When tetragonal hafnium oxide (HfO<sub>2</sub>) (P4<sub>2</sub>/nmc, No. 137) is calculated with PW91, the volume is 11.2 Å3/atom. As measured, HfO2 (P21/c) has a volume of 11.53 Å³/atom (diffraction). We ran DFT-PBE on CdIn2GeO6 (P-6m2) (at 16 GPa) and found that its average DOS within approximately ±0.2 eV of the Fermi level is 0.092 states/eV per atom. When rhodium (Rh) is calculated with DFT-PBEsol, the D<sub>calc</sub> is 12.54 g/cm³, the average nearest-neighbor distance is 2.681 Å, the unit cell dimension a is 3.792 Å and the average distance from the Rh site to its 12 nearest neighbors is 2.681 Å. Measurements on it find a density of 12.41 g/cm³ (wrought metal) and a = 3.803 Å (fcc). We ran DFT-PBE on trigonal ordered In<sub>0.5</sub>Ga<sub>0.5</sub>N (P3m1, No. 156) and found that its volume is 13.9 Å3/atom. We ran DFT-PBE on cubic HfVSi (F-43m, No. 216) and found that its calculated energy band gap is 0.00 eV. When orthorhombic CoAgCu<sub>2</sub> (Pmm2, No. 25) (uniaxially strained by -0.8% along [001]) is calculated with AM05, the average DOS within approximately ±0.2 eV of the Fermi level is 0.902 states/eV per atom, the mean Fermi speed is 2.888 10⁵ m/s, the degree of spin polarisation around E<sub>F</sub> is -62.25 %, the maximum local spin moment is 1.506 Bohr magnetons, the E<sub>strain</sub> is 0.427 meV per atom and the uniaxial tensile stress (negative in compression) is -1.223 GPa. We ran optB86b-vdW on MnNiF4 (P4/nbm) and found that its maximum local spin moment is 4.460 Bohr magnetons. We ran DFT-PBE on monoclinic Al₈GaInAs₁₀ (No. 8) (ε_biax = +2% in the (100) plane, all other strains zero) and found that its directional harmonic mean hole mass ⟨1/m<sub>h</sub>*⟩⁻¹ is 0.161 mₑ, its E<sub>strain</sub> is 9.086 meV per atom and its average in-plane normal stress (+ tensile, − compressive) is 2.909 GPa. When orthorhombic Ru<sub>2</sub>Rh (Immm, No. 71) is calculated with optB88-vdW, the calculated energy band gap is 0.00 eV. When tetragonal LaGdV<sub>2</sub>O<sub>8</sub> (I-4m2, No. 119) (keeping the GdErV<sub>2</sub>O<sub>8</sub> lattice) is calculated with DFT-PBE, the average nearest-neighbor distance is 1.812 Å and the average distance from the La site to its 8 nearest neighbors is 2.437 Å. We ran DFT-PBE on tetragonal HfNbN<sub>2</sub> (P4/mmm, No. 123) and found that its volume is 11.3 Å3/atom. We ran DFT-PBE on monoclinic yttrium scandate (YScO<sub>3</sub>) (P2/m, No. 10) (+0.5% (001) biaxial strain) and found that its largest O–ligand distance in the first coordination shell is 2.890 Å and its relative change in the (001) interplanar spacing is -0.521 %. We ran DFT-r2SCAN on rhombohedral YSc<sub>3</sub>GaN<sub>5</sub> (R3m, No. 160) and found that its formation energy is -1.68 eV atom⁻¹. We ran SevenNet-0 (machine-learned potential) on trigonal InAlNSb (P3m1, No. 156) and found that its formation energy is -0.01 eV atom⁻¹. When monoclinic Mg<sub>2</sub>CdCaS<sub>4</sub> (Cm, No. 8) is calculated with DFT-PBEsol (remark: without LO-TO splitting), the top zone-centre optical mode is 336 1/cm. When Ga3Al3N5As (Cm) is calculated with PET-OMat-S (machine-learned potential), the polycrystalline shear modulus in the Voigt-Reuss-Hill approximation is 84.93 GPa, the VRH Young's modulus is 212.5 GPa, the Voigt-Reuss-Hill Poisson ratio ν<sub>VRH</sub> is 0.251, the empirical Vickers hardness estimate is 12.82 GPa, the longitudinal sound speed in the polycrystalline material is 7.361 km s⁻¹ and the aggregate shear-wave velocity V<sub>S</sub> is 4.243 km s⁻¹. When WMoSeTe3 (Pm) (+2% biaxial strain in the (001) plane) is calculated with PBE+D3(BJ), the largest Mo–ligand distance in the first coordination shell is 3.025 Å and the relative change in the (001) interplanar spacing is -2.150 %. When orthorhombic MnTiO<sub>2</sub>Br<sub>2</sub> (Pmm2, No. 25) is calculated with vdW-DF, the magnetic moment is 0.83 μ_B/atom. We ran DFT-PBE on tetragonal Zr<sub>5</sub>MnSb<sub>9</sub> (P4/n, No. 85) and found that its formation energy is -0.50 eV atom⁻¹. We ran DFT-r2SCAN on ZrSiO4 (Pmma) (remark: doubtful) and found that its directional harmonic mean hole mass ⟨1/m<sub>h</sub>*⟩⁻¹ is 1.559 mₑ. We ran PET-OMat-S (machine-learned potential) on a sheet of SiP (+1% biaxial strain in its plane) and found that its E<sub>strain</sub> is 1.951 meV per atom and its mean in-plane 2D stress (positive = tensile) is 1.008 N/m. When cubic rubidium hexafluoromanganate(IV) (Rb<sub>2</sub>MnF<sub>6</sub>) (Fm-3m, No. 225) (+1.6% biaxial strain parallel to (111), zero out-of-plane strain) is calculated with DFT-r2SCAN, the calculated energy band gap is 3.56 eV. We ran PET-OMat-S (machine-learned potential) on tetragonal Fe<sub>4</sub>CoNi<sub>3</sub> (P4mm, No. 99) (remark: without LO-TO splitting) and found that its top zone-centre optical mode is 302 1/cm. We ran DFT-PBE on CdZnO2 (P3m1) (remark: doubtful: it includes the strain energy of another functional's geometry) and found that its formation energy is -1.19 eV atom⁻¹.